First-principles data

crystal & functional & formation energy [eV/atom] & lab value \\
\hline
rock-salt gallium(III) nitride & vdW-DF3-opt2 & -0.14 & GaN (P63mc): formation enthalpy -100 kJ/mol \\